Q: What does LDA give for the (001) delta′-Ti2N surface (film thickness 4.4 Å)?
A: The WF is 3.60 eV.

Experiment gives Co (P63/mmc) a work function of 5 eV (UPS).
Q: What does PBEsol give for the (10-10) alpha-Co surface (film thickness 13.0 Å)?
A: The WF is 3.85 eV.

Q: What does r2SCAN give for the (100) TiVO4 surface in P-421m (film thickness 6.8 Å)?
A: The WF is 5.51 eV.

In the lab, ZrN (Fm-3m) shows a work function of 3.9 eV.
Q: What does revPBE give for the (10-10) ZrN surface in P63/mmc (film thickness 8.2 Å)?
A: The WF is 3.29 eV.

Task: estimate the PBE result for the (110) surface of HfTiN2 in P4/mmm (8.8 Å film).
Answer: WF 2.28 eV

Task: estimate the WC result for the (11-20) AgAl surface in P-6m2 (film thickness 8.8 Å).
Answer: WF 3.96 eV

Task: estimate the PBE+D3(BJ) result for the (010) AuCuSn2 surface in Imm2 (film thickness 5.2 Å).
Answer: WF 4.41 eV

Q: What does PBE+D3(BJ) give for a free-standing 2D crystal of NbMoS4 in Cm (2-layer-thick film)?
A: The WF is 6.05 eV.

Task: estimate the PBE result for the (010) Pt2GeSi surface in P21/m (film thickness 7.4 Å).
Answer: WF 4.71 eV

Q: What does r2SCAN give for the (11-20) AgCu surface in P3m1 (film thickness 5.5 Å)?
A: The WF is 4.21 eV.

Task: estimate the PBEsol result for the (001) orthorhombic NiGe surface (film thickness 11.5 Å).
Answer: WF 4.45 eV

Q: What does LDA give for a free-standing 2D crystal of TaMoSe4 in Pmmn (3-layer-thick film)?
A: The WF is 5.70 eV.

Q: What does PBE give for the (010) Ta3Nb surface in Cmmm (film thickness 9.4 Å)?
A: The WF is 4.72 eV.

In experiments on TaS2 (P-3m1), the work function is 5.2 eV.
Q: What does r²SCAN+D3(BJ) give for a free-standing 2D crystal of 1T-TaS2 (1 monolayer)?
A: The WF is 5.10 eV.

Q: What does PBE give for the (101) L10 NiFe surface (film thickness 8.2 Å)?
A: The WF is 4.89 eV.

When In (I4/mmm) is measured, the work function is 4.12 eV.
Q: What does revPBE give for the (0001) In surface in P63/mmc (film thickness 8.3 Å)?
A: The WF is 3.81 eV.